Within r²SCAN, InAl$_3$Sb$_4$ [Pmm2, No. 25] (remark: without LO-TO splitting) is found to have a highest zone-center phonon frequency of 330 cm⁻¹.
ZrPtNi$_4$ [F$\bar{4}$3m, No. 216] (at 7.5 GPa) was studied in HSE06 (remark: without LO-TO splitting), where its highest zone-center phonon frequency equals 398 cm⁻¹.
Within BEEF-vdW, SrCO$_3$ [Imm2, No. 44] (remark: without LO-TO splitting) is found to have a highest zone-center phonon frequency of 1404 cm⁻¹. As measured, SrCO3 (Pnma) has a highest zone-centre phonon of 1546 cm⁻¹ (298 K, Raman spectroscopy).
Cu2ZnGeSe3Te [Cm] was studied in PBEsol (remark: without LO-TO splitting), where its highest zone-center phonon frequency equals 250 cm⁻¹.
V$_5$Cr [P4/mmm, No. 123] was studied in r²SCAN (remark: without LO-TO splitting), where its highest zone-center phonon frequency equals 286 cm⁻¹.
NiGe$_3$Se$_2$Te$_2$ [Cm, No. 8] was studied in PBEsol (remark: without LO-TO splitting), where its highest zone-center phonon frequency equals 172 cm⁻¹.
V$_6$Ge$_2$P [P$\bar{6}$2m, No. 189] was studied in PBEsol (remark: without LO-TO splitting), where its highest zone-center phonon frequency equals 506 cm⁻¹.
Within AM05, Cu3Au-type Pt$_3$Mg (remark: without LO-TO splitting) is found to have a highest zone-center phonon frequency of 290 cm⁻¹.
Within MACE-MPA-0 (machine-learned potential), Nb$_2$PdNiZn$_2$In$_2$ [P$\bar{4}$m2, No. 115] (remark: doubtful: it relaxed to a cell whose proportions differ from the given one's by over 8%; without LO-TO splitting) is found to have a highest zone-center phonon frequency of 224 cm⁻¹.
CdPb3Se3Te [R3m] was studied in LDA (remark: without LO-TO splitting), where its highest zone-center phonon frequency equals 189 cm⁻¹.
Within PET-OMat-S (machine-learned potential), In$_2$Al$_2$PAs$_3$ [P$\bar{4}$m2, No. 115] (remark: without LO-TO splitting) is found to have a highest zone-center phonon frequency of 360 cm⁻¹.
Cu$_2$Ga$_2$Se$_3$Te [C2, No. 5] (+2.4% shear strain between [100] and [010]) was studied in PBEsol (remark: without LO-TO splitting), where its highest zone-center phonon frequency equals 239 cm⁻¹.